DFT results

According to r2SCAN+D4, orthorhombic silver(I) sulfate has a volume per atom of 13.5 Å3/atom. Experimentally, it has a volume of 13.40 Å³/atom (diffraction).
At the r2SCAN+rVV10 level, KBaI3 (R-3) shows a volume per atom of 50.9 Å3/atom.
According to r2SCAN+rVV10, Al2B2CaO7 (R32, no. 155) has a volume per atom of 13.0 Å3/atom.
At the DFT-PBE level, LiNaSe (P6_3/mmc, no. 194) shows a volume per atom of 20.6 Å3/atom.
According to DFT-r2SCAN, CuNi4Sc (P-6m2, no. 187) has a volume per atom of 12.7 Å3/atom.
At the DFT-r2SCAN level, GaLuPt (Pnma, no. 62) shows a volume per atom of 18.5 Å3/atom.
According to r2SCAN+rVV10, Br6Na3Sm (R-3, no. 148) has a volume per atom of 30.9 Å3/atom.
According to DFT-r2SCAN, Sc2ZrNbN4 (P4/mmm) has a volume per atom of 11.3 Å3/atom.
At the DFT-r2SCAN level, F12Pb2Sr3Tl2 (C2/m, no. 12) shows a volume per atom of 18.6 Å3/atom.
According to DFT-r2SCAN, BeDyNi2Si (P4/nmm, no. 129) has a volume per atom of 13.9 Å3/atom.
According to DFT-r2SCAN, BaBiClO2 (Cmcm, no. 63) has a volume per atom of 22.1 Å3/atom.
At the r2SCAN+rVV10 level, I2La2Te (R-3m, no. 166) shows a volume per atom of 38.8 Å3/atom.
At the r2SCAN+rVV10 level, BeInF3 (Pbcm) shows a volume per atom of 13.9 Å3/atom.
At the DFT-r2SCAN level, Al3InN4 (Pm, no. 6) shows a volume per atom of 11.5 Å3/atom.
At the r2SCAN+rVV10 level, BeBiSc3 (Pm-3m, no. 221) shows a volume per atom of 22.2 Å3/atom.
At the HSE06+D3 level, silicon diarsenide (Pbam, no. 55) shows a volume per atom of 21.3 Å3/atom. When SiAs2 (Pa-3) is measured, the volume is 18.21 Å³/atom (diffraction).
According to DFT-r2SCAN, TbAlCH (R-3m) has a volume per atom of 12.3 Å3/atom.
According to r2SCAN+rVV10, Na3YCl6 (P-31c) has a volume per atom of 24.8 Å3/atom. When Na3YCl6 (P21/c) is measured, the volume is 25.23 Å³/atom (293 K, diffraction).
According to r2SCAN+rVV10, AlNa3S3 (P2_1/c, no. 14) has a volume per atom of 21.7 Å3/atom.
At the DFT-r2SCAN level, Ca3Pd2 (R-3, no. 148) shows a volume per atom of 25.9 Å3/atom.
At the DFT-PBE level, CeRh (Pm-3m, no. 221) shows a volume per atom of 21.2 Å3/atom.
At the DFT-PBEsol level, B3IrS3 (Cmc2_1, no. 36) shows a volume per atom of 11.9 Å3/atom.
At the HSE06+D3 level, N2ThZn (R-3m, no. 166) shows a volume per atom of 17.7 Å3/atom.
According to HSE06+D3, B3Mg2N3Te2 (P321, no. 150) has a volume per atom of 17.7 Å3/atom.